PdAl in P213 / EAM (force field) / volume per atom: 16.1 A^3/atom
zinc-blende ZnS in F-43m, No. 216, (001)-plane biaxial strain: +2% / PBEsol+D3 / volume per atom: 19.3 A^3/atom [lab value: unstrained ZnS (F-43m): volume 19.09 Å³/atom (diffraction)]
B20 CoSi, under 1.5 GPa / PBEsol / volume per atom: 10.5 A^3/atom
tetragonal PbTiO3 in P4mm, No. 99 / PBEsol / volume per atom: 12.5 A^3/atom [lab value: volume 12.68 Å³/atom (298 K, diffraction)]
rhombohedral AlBN2 in R3m, No. 160, +1% strain applied along the [0001] axis / PET-OMAD-S (machine-learned potential) / volume per atom: 8.3 A^3/atom
perovskite KZnF3 in Pm-3m, No. 221 / LDA / volume per atom: 12.6 A^3/atom [lab value: volume 13.29 Å³/atom (diffraction)]
trigonal CdZn2Sb2 in P-3m1, No. 164 / r2SCAN / volume per atom: 24.1 A^3/atom
bcc K, (110)-plane biaxial strain: -2.4% / MACE-MPA-0 (machine-learned potential) / volume per atom: 73.1 A^3/atom [lab value: unstrained K (Im-3m): volume 75.62 Å³/atom (diffraction)]
trigonal IrRhAg2 in P3m1, No. 156 / PBEsol / volume per atom: 15.1 A^3/atom
rock-salt ScN in Fm-3m, No. 225, (001)-plane biaxial strain: +0.75% / PW91 / volume per atom: 11.6 A^3/atom [lab value: unstrained ScN (Fm-3m): volume 11.39 Å³/atom (diffraction)]
tetragonal ScB2C2 in P4/mbm, No. 127 / LDA / volume per atom: 8.6 A^3/atom
cubic NaAg3Cl4 in Pm-3m, No. 221 / PBE+D3(BJ) / volume per atom: 21.3 A^3/atom
cubic Zr3Al in Pm-3m, No. 221, under 8 GPa / EAM (force field) / volume per atom: 20.7 A^3/atom [lab value: Zr3Al (Pm-3m) at ambient pressure: volume 21.18 Å³/atom (diffraction)]
GaAl2P2As in I-4m2 / LDA / volume per atom: 20.6 A^3/atom
Ga2Ge in I4/mcm / MACE-MPA-0 (machine-learned potential) / volume per atom: 19.9 A^3/atom
cubic ordered Sr0.75Ca0.25 in Pm-3m, No. 221 / PBE / volume per atom: 51.7 A^3/atom
strontiofluorite (SrF2), under 3 GPa / PET-OMAD-S (machine-learned potential) / volume per atom: 15.3 A^3/atom [lab value: SrF2 (Fm-3m) at ambient pressure: volume 15.54 Å³/atom (diffraction)]
rhombohedral BaCO3 in R3m, No. 160 / PBEsol / volume per atom: 14.7 A^3/atom [lab value: BaCO3 (Pnma): volume 15.19 Å³/atom (diffraction)]
hexagonal BN in P-6m2, No. 187 / PBEsol / volume per atom: 5.8 A^3/atom [lab value: BN (F-43m): volume 5.91 Å³/atom (diffraction)]
CuAu-ordered GaAlAs2 in P-4m2, +2.4% biaxial strain in the (110) plane / PET-MAD-S 1.6 (machine-learned potential) / volume per atom: 23.4 A^3/atom
γ-TiAl, under 20 GPa / vdW-DF-cx / volume per atom: 14.0 A^3/atom
tetragonal ZrSnO4 in I41/amd, No. 141 / PET-OMAD-S (machine-learned potential) / volume per atom: 13.1 A^3/atom
L11 NiCu / PBEsol / volume per atom: 10.8 A^3/atom
hexagonal Zr2AlN in P63/mmc, No. 194 / PET-OMAD-S (machine-learned potential) / volume per atom: 16.1 A^3/atom